* FeMn (Pm-3m): OFR2 total magnetic moment per atom 1.54 μB/atom
* Nb2GaScO8 (P2), SL with (m, n) = (1, 1): MACE-MPA-0 (machine-learned potential) volume 11.6 Å3/atom
* Ir2Ru3Cu3 (P-3m1), SL with (m, n) = (2, 2): PET-OMAD-S (machine-learned potential) B_0 249 GPa
* indium monotelluride (P63/mmc): optPBE-vdW D(E) averaged from about 0.4 eV below to about 0.4 eV above E_F 0.365 states/eV per atom
* MnWO4 (Cmcm): r2SCAN+rVV10 (remark: not the ground state) total magnetic moment per atom 0.83 μB/atom
* PdLaGe2Si (I4mm): WC D(E) averaged from about 0.4 eV below to about 0.4 eV above E_F 0.292 states/eV per atom
* GaCdNiCo2CuFe2 (Pmm2), SL with (m, n) = (1, 1): DFT-PBEsol ΔE_f 0.03 eV per atom
* Ru5Cr (P4/mmm): DFT-r2SCAN theoretical density 11.61 g/cc, mean nearest-neighbor separation 2.629 Å, lattice parameter along the a axis 2.668 Å, c-axis length 11.19 Å, average nearest-neighbor distance around Ru (CN = 12) 2.667 Å
* SnPbCdZnK4 (Cm): DFT-PBEsol ΔE_f -0.16 eV per atom
* ordered AlSe0.5S0.5 (Cmmm), SL with (m, n) = (3, 3): DFT-HSE06 volume 18.6 Å3/atom
* CeSeBr (P4/nmm): DFT-r2SCAN D(E) averaged from about 0.4 eV below to about 0.4 eV above E_F 0.976 states/eV per atom, electron spin polarization in an energy window around E_F 99.92 %, maximum site-projected spin moment 0.993 μ_B
* CdMgBeSSe2 (Pmm2), SL with (m, n) = (1, 1): DFT-HSE06 theoretical density 4.121 g/cc, mean nearest-neighbor separation 2.389 Å, lattice parameter along the a axis 3.903 Å, b-axis lattice constant 3.959 Å, c-axis length 17.51 Å, average nearest-neighbor distance around Mg (CN = 4) 2.512 Å
* VB (Pnma): DFT-r2SCAN volume 9.0 Å3/atom; vs experiment: VB (Cmcm): volume 9.43 Å³/atom (diffraction)
* Sn4AuNi (P4/mmm): DFT-r2SCAN ΔE_f -0.06 eV per atom
* Hf4Ga2BC (R3m), 1 + 1 superlattice: r2SCAN+SOC ΔE_f -0.64 eV per atom
* IrRh3 (I4/mmm): rSCAN (remark: doubtful: it includes the strain energy of another functional's geometry) ΔE_f -0.02 eV per atom
* TiSnO4 (Pca21), 2 + 2 superlattice: DFT-HSE06 photon energy at which the absorption coefficient reaches 10 μm⁻¹ 4.679 eV, optical reflectivity at a wavelength of 589 nm 14.22 %, n at 589 nm 2.211, 589 nm extinction coefficient 0.000, n at 193 nm 2.013, 193 nm extinction coefficient 1.139
* HfTiGe (P4/nmm): DFT-PBEsol ΔE_f -0.74 eV per atom
* SnZr3 (P63/mmc): DFT-r2SCAN theoretical density 7.295 g/cc, mean nearest-neighbor separation 3.138 Å, lattice parameter along the a axis 6.314 Å, c-axis length 5.174 Å, average nearest-neighbor distance around Zr (CN = 12) 3.162 Å
* BaSrRuNbO6 (F-43m), 1 + 1 superlattice: OFR2 D(E) averaged from about 0.4 eV below to about 0.4 eV above E_F 0.311 states/eV per atom, electron spin polarization in an energy window around E_F -55.85 %, maximum site-projected spin moment 0.756 μ_B
* PtCuCr6 (Pm-3), SL with (m, n) = (1, 1): SevenNet-0 (machine-learned potential) volume 12.2 Å3/atom
* Heusler Co2MnGe: DFT-r2SCAN volume 11.5 Å3/atom
* silver indium telluride (Pmn21): DFT-PBEsol ΔE_f -0.17 eV per atom; vs experiment: AgInTe2 (I-42d): formation enthalpy -115 kJ/mol (at 298 K, by electromotive force measurements)
* GaAlMgSe4 (P222), SL with (m, n) = (3, 3): PET-OMAD-S (machine-learned potential) volume 24.8 Å3/atom